First-principles data

DFT-r2SCAN predicts that Hᵢ in tetragonal BaLaAl₆ (P4/nmm) has a binding energy of one added H atom of 0.62 eV, a volume that one added H atom takes up of -2.0 Å³ and a change of the cell's net moment with one H atom added of 1.25 μB.
DFT-PBE gives Sc2Be2I (P-6m2) a formation energy of -0.36 eV/atom.
DFT-r2SCAN gives tetragonal Pt₂Ge (I4/mmm) a calculated band gap of 0.00 eV.
r2SCAN+rVV10 gives orthorhombic TlF (Pbcm) a density of 9.07 g/cm³ and a cohesive energy of 3.51 eV/atom. In the lab, TlF (Pbcm) shows a density of 8.23 g/cm³ (277 K) and a cohesive energy of 582 kJ/mol (heats of formation).
VASP (PBEsol) predicts that SnSe grown at 295 °C (anion share 1) with Na at a doping level of 10^17 cm⁻³ has a log10 of the holes per cm³ of 19.49, an acceptor level of 0.00147 eV, a log10 of the solubility per cm³ of 20.31 and a supersaturation of -0.523 eV.
DFT-HSE06 predicts that tetragonal ZnBeTe₂ (I4̄2d) has a volume of 25.4 Å³/atom.
r2SCAN+rVV10 predicts that cubic RhPb (Pm3̄m) has a volume of 18.4 Å³/atom. When RhPb (P6/mmm) is measured, the volume is 20.61 Å³/atom (diffraction).
Our DFT code (PBEsol) gives HfO2: monoclinic HfO2 with 1 Ag, 1 F and 1 H added, in charge state +2, structure a82b56 an energy from the start of -1.46 eV.
r2SCAN+rVV10 gives Li3TcO5 (C2/m) a volume of 10.9 Å³/atom.
DFT-r2SCAN predicts that orthorhombic Tb₂Ir₃Si₅ (Ibam) has a density of 10.40 g/cm³, an energy above competing phases of -46 meV/atom and a states at Fermi level of 0.33 per eV per atom.
DFT-PBEsol predicts that GaN (3C polytype, 10 µm layer, dopant conc. 7E+15 cm⁻³) has an energy above the binaries of 6.5 meV per atom.
DFT-PBEsol predicts that rhombohedral LiTh₄Sb₂Te₃ (R3̄m) (compare: mixture) has a volume in PBEsol of 30.07 Å³ per atom and a formation energy in PBEsol of -1.008 eV per atom.
r2SCAN+rVV10 predicts that rhombohedral La₂TeI₂ (R3̄m) has a magnetic moment of 0.00 μB/atom.
r2SCAN+rVV10 predicts that a (110) slab of cubic PdTlPb (F4̄3m) has a surface energy of 0.76 J/m2.
HSE06 defect energies in mass action gives WS₂ grown at 800 °C (anion share 0.8) with Nb at a doping level of 10^20.7 cm⁻³ a log10 of the holes per cm³ of 20.70 and a supersaturation of 0.183 eV.
DFT-r2SCAN gives aluminate sodalite Cd₄Al₆O₁₂Te a density of 4.28 g/cm³, an energy above competing phases of -15 meV/atom and a cohesive energy of 5.25 eV/atom.